At the r²SCAN level, RbRh5S8 (space group C2/m) shows a formation energy of -0.70 eV per atom. At the r²SCAN level, TiMgF6 (space group #148) shows a formation energy of -3.79 eV per atom. At the r²SCAN level, Hf3Ti2SnB8 (space group P-6m2) shows a formation energy of -0.97 eV per atom. According to r²SCAN, Co2LaSr3H12 (space group #224) has a formation energy of -0.57 eV per atom. According to r²SCAN, GaCoV6 (space group #115) has a formation energy of -0.20 eV per atom. At the r²SCAN level, SiB (space group #194) shows a formation energy of 0.74 eV per atom. As measured, HfN (cubic, Fm-3m) has a formation enthalpy of -369 kJ/mol, or -1.912 eV/atom (298 K). According to r²SCAN, HfN (space group P63/mmc) (no spin) has a formation energy of -1.95 eV per atom. According to r²SCAN, Be3SiAs2Se2 (space group #115) has a formation energy of -0.61 eV per atom. At the r2SCAN+D4 level, AlBiLuTe3 (space group #164) shows a formation energy of -0.82 eV per atom. At the r²SCAN level, Sn2La2O5S2 (space group #139) shows a formation energy of -2.33 eV per atom. At the GGA-PBEsol level, Ru4Sn6ThTe6 (space group #148) shows a formation energy of -0.38 eV per atom. According to r²SCAN, MgRu2Ir3 (space group Pmn21) has a formation energy of -0.16 eV per atom. At the r2SCAN+rVV10 level, PdBaF4 (space group #131) shows a formation energy of -2.78 eV per atom. At the r²SCAN level, CuAgSb2S4 (space group #11) shows a formation energy of -0.28 eV per atom. At the r²SCAN level, ZnNiTb2Ge2H4 (space group #187) shows a formation energy of -0.60 eV per atom. According to r²SCAN, In7Cu3 (space group #229) has a formation energy of 0.00 eV per atom. According to HSE06+D3, RbInI2 (space group Pnma) has a formation energy of -1.05 eV per atom. According to r²SCAN, Sn16O31 (space group #42) has a formation energy of -1.81 eV per atom. According to r²SCAN, Mg2La3N4 (space group #166) has a formation energy of -1.25 eV per atom. At the r²SCAN level, Co3V3O (space group #227) shows a formation energy of -0.62 eV per atom. At the r²SCAN level, Al3GaO6 (space group #206) shows a formation energy of -2.95 eV per atom. At the r²SCAN level, Al2ZnSiAs4 (space group #121) shows a formation energy of -0.45 eV per atom. At the r²SCAN level, Ni2PdSn4 (space group R-3m) shows a formation energy of -0.26 eV per atom. In the lab, WS2 (P63/mmc) shows a formation enthalpy of -259.4 kJ/mol (thermochemical tables). At the r2SCAN+rVV10 level, WS2 (space group #190) shows a formation energy of -0.90 eV per atom. According to PBE0, TlEr2W2O12As (space group #15) has a formation energy of -2.44 eV per atom. According to r²SCAN, Be9Co2Si (space group #115) has a formation energy of -0.22 eV per atom. At the r²SCAN level, SnZr2Ba4TeO12 (space group #146) shows a formation energy of -2.88 eV per atom. According to r²SCAN, Ti4La2O11 (space group #176) has a formation energy of -3.46 eV per atom. According to r²SCAN, Pb2Sr (space group #164) has a formation energy of -0.52 eV per atom. At the r2SCAN+rVV10 level, ZnMg3Sb4 (space group #4) shows a formation energy of -0.28 eV per atom. According to r2SCAN+rVV10, AlLiSiS4 (space group #112) has a formation energy of -1.05 eV per atom. According to r2SCAN+rVV10, BiPtSr (space group #187) has a formation energy of -0.83 eV per atom.